DFT results

RPBE gives LiTaO3 (space group Pnma) a calculated smallest direct gap of 2.573 eV. Experimentally, LiTaO3 (R3c) has a smallest direct gap of 4.9 eV (298 K).
HSE06@PBE gives BaAl2HfO6 (space group P21/m) a calculated smallest direct gap of 4.042 eV.
LDA predicts that Cd$_8$S$_7$Se (space group P3m1) (uniaxially strained by +4.5% along [1-100], zero transverse strain) has a calculated smallest direct gap of 0.436 eV.
r2SCAN predicts that TiSn$_3$O$_8$ (space group I-42m) has a calculated smallest direct gap of 2.678 eV.
PBE+D3 gives CsCu2Br3 (space group Cmcm) (remark: doubtful: it relaxed to a cell whose proportions differ from the given one's by over 8%) a calculated smallest direct gap of 1.435 eV. Experiment gives it an optical gap of 3.89 eV (powder, photoluminescence excitation peak at room temperature).
GW (G0W0@PBE) gives cubic BaTiO3 (space group Pm-3m) a calculated smallest direct gap of 3.158 eV. Experimentally, it has a band gap of 3.41 eV (thermal gap from high-temperature equilibrium conductivity (above 600 C), conductivity minimum vs PO2).
HSEsol predicts that TiSi$_2$O$_6$ (space group C222) has a calculated smallest direct gap of 5.929 eV.
PBE0@PBE gives LaYAl$_2$O$_6$ (space group P4/mmm) a calculated smallest direct gap of 6.056 eV.